Simulation summary

GdNi<sub>5</sub> [P6/mmm] by r2SCAN → magnetization M 0.9 μB per atom; vs experiment: saturation moment per atom = 1.087 μB (polycrystal, 2 K, SQUID magnetometry up to 7 T)
La<sub>4</sub>Lu [I4/m], (100) surface plane by r²SCAN+rVV10 → surface energy per unit area 1.1 J/m2
Sm<sub>2</sub>Ti<sub>2</sub>O<sub>7</sub> [Fd-3m] by r2SCAN → shear modulus of elasticity 107 GPa, elastic modulus 274 GPa
ZnInIO<sub>6</sub> [P4<sub>2</sub>nm] by G₀W₀@r²SCAN → computed E<sub>g</sub>^G₀W₀ 2.82 eV
MgAuSb [P4/nmm], (100) surface plane by r²SCAN+rVV10 → surface energy per unit area 0.6 J/m2
HfNbS [P4/nmm], (001) surface plane by r²SCAN+rVV10 → work function Φ 4.0 eV
In<sub>2</sub>AlTeI<sub>3</sub> [P2<sub>1</sub>] by r²SCAN+rVV10 → density ρ 4.71 g/cm³, signed distance to the hull of all other phases (positive above) 58 meV/atom, atomization energy per atom 2.79 eV per atom
GdZnGa [P-6m2] by r2SCAN → volume per atom 20 Å³/atom
Ca<sub>3</sub>H<sub>2</sub>CO<sub>4</sub> [C2] by r2SCAN → ε<sub>elec</sub> from r2SCAN 3.33
Rh3Sb2Te6 [R-3] by r2SCAN → formation energy from the elements -0.4 eV per atom
CsNi4H2Se2 [Cmmm] by PBE → formation energy from the elements -0.3 eV per atom
orthorhombic perovskite SrZrO<sub>3</sub> [Pnma], (101) surface plane by r²SCAN+rVV10 → IP 6.4 eV
NaHS [P21/m] by r²SCAN+rVV10 → volume per atom 17 Å³/atom
TbCo2In [Pmma] by r2SCAN → volume per atom 18 Å³/atom
PbAs<sub>2</sub>O<sub>6</sub> [P-31m], (0001) surface plane by r²SCAN+rVV10 → ionisation energy IE at the slab's level of DFT 5.30 eV, electron affinity calculated with the slab's functional 2.31 eV
RaYbSbH [P4/nmm], (001) surface plane by r²SCAN+rVV10 → work function Φ 1.7 eV